Calculated properties

vdW-DF3-opt1 gives Ta$_{2}$ZrMoP$_{4}$ (P3m1) a density of states within about 0.2 eV of the Fermi level of 0.314 states/eV per atom.
r2SCAN+SOC gives auricupride (AuCu$_{3}$) a density of states within about 0.2 eV of the Fermi level of 0.258 states/eV per atom.
SCAN gives ScPdZn (Cmcm) a density of states within about 0.2 eV of the Fermi level of 0.522 states/eV per atom.
LDA gives Cu$_{3}$Si (P4/mmm) a density of states within about 0.2 eV of the Fermi level of 0.253 states/eV per atom and a mean Fermi velocity of 8.669 10⁵ m/s.
PBEsol predicts that NiCo$_{2}$Pt (P4/mmm) has a density of states within about 0.2 eV of the Fermi level of 1.037 states/eV per atom, a mean Fermi velocity of 3.529 10⁵ m/s, a spin polarisation near the Fermi level of -62.30 %, a shear modulus (Hill average) of 123.8 GPa, a Young's modulus (Hill average) of 317.3 GPa and an elastic constant C11 of 350.2 GPa.
HISS+SOC gives Ba$_{2}$AuIn$_{3}$ (Cm) a density of states within about 0.2 eV of the Fermi level of 0.551 states/eV per atom.
vdW-DF-cx gives Mg$_{6}$RuIn$_{2}$ (P-62m) a density of states within about 0.2 eV of the Fermi level of 0.507 states/eV per atom.
HSE06 predicts that HfNi5 (Cmmm) (+3% biaxial strain in the (100) plane) has a density of states within about 0.2 eV of the Fermi level of 0.469 states/eV per atom, an energy relative to the unstrained cell of 15.46 meV/atom and a mean in-plane stress, positive in tension of 6.321 GPa.
AM05 gives AgAuSn (R-3m) a density of states within about 0.2 eV of the Fermi level of 0.310 states/eV per atom.
r2SCAN predicts that Ag$_{2}$ZnPbS$_{2}$Te$_{2}$ (Fmm2) has a density of states within about 0.2 eV of the Fermi level of 0.286 states/eV per atom.
r2SCAN predicts that BaAu$_{2}$BP (I4mm) has a density of states within about 0.2 eV of the Fermi level of 0.281 states/eV per atom, a Drude plasma energy (mean over directions) of 2.729 eV, a Drude plasma energy (in the basal plane) of 3.293 eV, a Drude plasma energy (along c) of 0.814 eV, a resistivity times mean free path, ρλ (mean over directions) of 35.69 10⁻¹⁶ Ω m² and a resistivity times mean free path, ρλ (in the basal plane) of 25.88 10⁻¹⁶ Ω m².
WC predicts that Sn$_{3}$Si$_{2}$C$_{3}$ (Fmm2) has a density of states within about 0.2 eV of the Fermi level of 0.554 states/eV per atom.
MS0 predicts that ScHf$_{4}$Cu (P4/mmm) has a density of states within about 0.2 eV of the Fermi level of 1.089 states/eV per atom.
sX-LDA predicts that MgYPdRh (F-43m) (same cell size and shape as MgYPdAg) has a density of states within about 0.2 eV of the Fermi level of 0.414 states/eV per atom and a mean Fermi velocity of 6.060 10⁵ m/s.
vdW-DF-C09 gives SrAg (R-3m) a density of states within about 0.2 eV of the Fermi level of 0.520 states/eV per atom and a mean Fermi velocity of 5.965 10⁵ m/s.
HSE06 gives Heusler TaCo$_{2}$Ga (-3.6% biaxial strain in (001), no Poisson relaxation) a density of states within about 0.2 eV of the Fermi level of 0.127 states/eV per atom, a spin polarisation near the Fermi level of 98.63 %, a largest spin moment on one atom of 1.278 μB, an energy relative to the unstrained cell of 52.29 meV/atom and a mean in-plane stress, positive in tension of -19.54 GPa.
r2SCAN gives SrIr$_{5}$ (P6/mmm) a density of states within about 0.2 eV of the Fermi level of 1.315 states/eV per atom, a Drude plasma energy (mean over directions) of 5.441 eV, a Drude plasma energy (in the basal plane) of 4.720 eV, a Drude plasma energy (along c) of 6.653 eV, a resistivity times mean free path, ρλ (mean over directions) of 6.923 10⁻¹⁶ Ω m² and a resistivity times mean free path, ρλ (along c) of 5.056 10⁻¹⁶ Ω m².
WC gives Fe3Ge (Fm-3m) (+2.4% uniaxial strain along [111]) a density of states within about 0.2 eV of the Fermi level of 0.846 states/eV per atom, a mean Fermi velocity of 3.347 10⁵ m/s, a spin polarisation near the Fermi level of -29.98 % and a largest spin moment on one atom of 2.537 μB. Measurements on unstrained Fe3Ge (Pm-3m) find an ordered moment of 2.2 μB (for Fe, by magnetisation measurements).
mBEEF gives HfAgGe (P-6m2) a density of states within about 0.2 eV of the Fermi level of 0.508 states/eV per atom.
r2SCAN-L gives Lu$_{2}$RhNi$_{3}$ (R-3m) a density of states within about 0.2 eV of the Fermi level of 0.898 states/eV per atom.
vdW-DF-cx predicts that TiAgAl (Immm) has a density of states within about 0.2 eV of the Fermi level of 0.940 states/eV per atom.
vdW-DF-cx gives CoB (Cmcm) a density of states within about 0.2 eV of the Fermi level of 0.364 states/eV per atom and a mean Fermi velocity of 3.159 10⁵ m/s.
PBEsol predicts that ordered Ti$_{0.75}$Hf$_{0.25}$ (Amm2) (same cell size and shape as Ti$_{3}$Nb) has a density of states within about 0.2 eV of the Fermi level of 1.225 states/eV per atom, a mean Fermi velocity of 2.742 10⁵ m/s, a Drude plasma energy (mean over directions) of 4.200 eV and a resistivity times mean free path, ρλ (mean over directions) of 9.285 10⁻¹⁶ Ω m².
r2SCAN-L predicts that ordered ZrIn$_{0.5}$Ga$_{0.5}$ (P4/mmm) has a density of states within about 0.2 eV of the Fermi level of 0.659 states/eV per atom and a mean Fermi velocity of 4.170 10⁵ m/s.
PBEsol gives Ga$_{3}$NSb$_{2}$ (I-4m2) (same cell size and shape as In$_{3}$NSb$_{2}$) a density of states within about 0.2 eV of the Fermi level of 0.399 states/eV per atom.
mBEEF gives TaNi$_{5}$ (Cmmm) (-2.25% biaxial strain in (001), no Poisson relaxation) a density of states within about 0.2 eV of the Fermi level of 0.785 states/eV per atom.
AM05 predicts that WPt$_{2}$Ni (I4/mmm) has a density of states within about 0.2 eV of the Fermi level of 0.687 states/eV per atom and a mean Fermi velocity of 3.490 10⁵ m/s.
rMS-RPBEl gives VGe$_{2}$ (I4/mmm) a density of states within about 0.2 eV of the Fermi level of 0.424 states/eV per atom and a mean Fermi velocity of 4.970 10⁵ m/s.
r2SCAN predicts that Co$_{2}$HfSi$_{2}$ (I4/mmm) (+1% isotropic strain within the (110) plane) has a density of states within about 0.2 eV of the Fermi level of 0.428 states/eV per atom, an energy relative to the unstrained cell of 3.553 meV/atom and a mean in-plane stress, positive in tension of 4.315 GPa.
r2SCAN gives Pd$_{4}$AuIn (C2/m) (at p = 3 GPa) a density of states within about 0.2 eV of the Fermi level of 0.398 states/eV per atom.
LDA (VWN) predicts that HfZrMoTe$_{6}$ (P3m1) has a density of states within about 0.2 eV of the Fermi level of 0.436 states/eV per atom.
PBEsol gives La$_{3}$GeTe$_{2}$ (P-3m1) a density of states within about 0.2 eV of the Fermi level of 0.408 states/eV per atom, a shear modulus (Hill average) of 31.05 GPa, a Young's modulus (Hill average) of 79.25 GPa, an elastic constant C11 of 101.4 GPa, an elastic constant C12 of 30.68 GPa and an elastic constant C13 of 47.22 GPa.